DFT results

Li4MgCdCo2N4 in Pm / HSE06 (remark: not the ground state; doubtful: the cell and its end members may not have kept one structure) / ΔH$_{mix}$ relative to Li$_{2}$MgCoN$_{2}$ (R3m) and Li$_{2}$CdCoN$_{2}$ (R3m): -152.5 meV per atom
Nb$_{2}$Mo$_{2}$S$_{3}$Se$_{5}$ in Cm, no. 8, ultrathin sheet, 2 layers / HSE06+D3(BJ) / calculated direct gap E$_{g}$,dir: 0.387 eV
Ta$_{5}$Rh in P4/mmm, no. 123 / r²SCAN+D3(BJ)-ATM / atomic volume: 17.1 A^3/atom
SnGe$_{5}$ in P6$_{3}$mc, no. 186 / r2SCAN / lattice parameter a: 4.115 Å / unit cell dimension c: 20.35 Å
Sr$_{2}$Au$_{2}$Ge$_{3}$ in P2$_{1}$/m, no. 11, neutral Ge vacancy (3-fold site), 28-atom cell / PBEsol / average DOS within approximately ±0.4 eV of the Fermi level: 0.382 states/eV per atom
HfZr$_{3}$Ti$_{2}$N$_{4}$ in Cm, no. 8 / r²SCAN-L (remark: doubtful: it includes the strain energy of another functional's geometry) / ΔH$_{mix}$ relative to Zr$_{2}$TiN$_{2}$ (C2/m) and Hf$_{2}$TiN$_{2}$ (C2/m): -1.123 meV per atom
BaRh$_{2}$SnAs in I4mm, no. 107, Sb substituting for As, 1 in 5 / PBEsol / average DOS within approximately ±0.4 eV of the Fermi level: 0.522 states/eV per atom
melilite-type Sr$_{2}$CdGe$_{2}$OS$_{6}$ / PBEsol / calculated E$_{g}$: 2.30 eV; vs measured: band gap = 3.13 eV (powder, 295 K, diffuse reflectance)